ordered GaAs₀.₆Sb₀.₄ (R3m), +2.4% (112̄0) biaxial strain / DFT (PBEsol) / strain perpendicular to the (112̄0) plane -1.389 %
Cr1 I2 O7 (Cmcm) / DFT (r2SCAN) / largest atomic spin magnetic moment 2.220 Bohr magnetons
Cu2 Ga1 In1 Te4 (I4̄) / DFT (PBEsol) / mean nearest-neighbour distance 2.594 Å / cell length a 6.085 Å / c 12.19 Å / mean bond length between the Te site and its 4 nearest neighbours 2.640 Å
C3 Mo1 Ta1 V1 (P3m1) / DFT (r2SCAN) / atomic volume 10.2 Å3/atom
Sc2SeTe2, sheet, +2.4% uniaxial strain in its plane, at right angles to a shortest lattice vector / hybrid DFT (HSE06) / calculated band gap 1.32 eV
NiCu (Cmmm) / DFT (PBE) (remark: doubtful) / density of states within about 0.2 eV of the Fermi energy 0.923 states/eV per atom
Co1 Fe1 Ni1 Pd1 (Pmmm) / BLYP / calculated band gap 0.00 eV
Co3 Fe1 (C2/m) / DFT (PBEsol) / min. Co–1NN distance 2.434 Å / maximum first-shell Co–neighbour separation r_max 2.494 Å
NaCl-type ZnTe / DFT (PBEsol) / density of states within about 0.2 eV of the Fermi energy 0.494 states/eV per atom / mean magnitude of the group velocity on the Fermi surface 6.615 10⁵ m/s / Voigt–Reuss–Hill shear modulus 24.12 GPa / VRH Young's modulus 64.33 GPa / elastic stiffness constant C11 114.9 GPa / elastic stiffness constant C12 39.17 GPa; vs observed: ZnTe (F-43m): shear modulus 23.5 GPa, Young's modulus 61.3 GPa (bulk sample, nanoindentation)
calcite-type MnCO₃ / B3LYP / calculated min. direct gap 5.491 eV / largest atomic spin magnetic moment 4.305 Bohr magnetons; vs observed: ordered moment 5 μB (calcite, for Mn)
Hf1 O6 Pb2 Sn1 (Pmm2) / SevenNet-0 (machine-learned potential) / lowest optical phonon frequency at Γ (imaginary shown as negative) -55.32 cm⁻¹
CoNi2Ag3 (Cm) / DFT (PBEsol) / mean bond length between the Ag site and its 14 nearest neighbours 2.808 Å
AlVN2H (P-6m2) / DFT (PBEsol) / cell length a 2.908 Å / c 6.003 Å / mass per unit volume 4.038 g/cm^3 / mean nearest-neighbour distance 1.822 Å / min. V–1NN distance 2.031 Å / maximum first-shell V–neighbour separation r_max 2.031 Å
Ba2 Hg1 Mn1 S4 (P4/mmm), AFM, alternating (001) planes / DFT (PBE) / net magnetization 0.00 μB per atom
TiW4 (C2/m) / EAM (force field) / atomic volume 16.2 Å3/atom
wurtzite InSb (P6₃mc), +3% (112̄0) biaxial strain / DFT (PBE) (remark: without LO-TO splitting) / highest Γ-point phonon frequency 160 cm⁻¹; vs observed: unstrained InSb (zinc blende, F-43m): highest zone-centre phonon 180 cm⁻¹ (Raman spectroscopy)
Hf1 Mg4 Se8 Ti1 (P222₁) / MACE-MPA-0+D3(BJ) (machine-learned potential) (remark: without LO-TO splitting) / highest Γ-point phonon frequency 288 cm⁻¹
O4 Sc1 Ta1 (C2/c) / DFT (PBEsol) / calculated band gap 3.73 eV
Si8 Ta1 Ti2 Zr1 (Amm2) / PET-MAD-S 1.6 (machine-learned potential) (remark: without LO-TO splitting) / highest Γ-point phonon frequency 461 cm⁻¹
C1 N3 Nb3 Zr1 (Pm), -1.2% (001) biaxial strain / DFT (PBE) / density of states within about 0.2 eV of the Fermi energy 0.348 states/eV per atom
wolframite NiWO₄, -1% (100) biaxial strain / DFT (PBE) / net magnetization 0.33 μB per atom
Ga1 In2 P3 (P3m1) / DFT (PBE) / atomic volume 24.9 Å3/atom
Mg8S7Se (P3m1), -0.5% uniaxial strain along [1-100] / DFT (PBE) / strain energy 0.101 meV per atom / uniaxial stress (tension positive) -0.269 GPa
CrSBr (Pmmn) / r2SCAN+rVV10 / net magnetization 1.00 μB per atom; vs observed: saturation moment per atom 0.9167 μB (orthorhombic layered van der Waals, single crystal, in a saturating field, magnetization)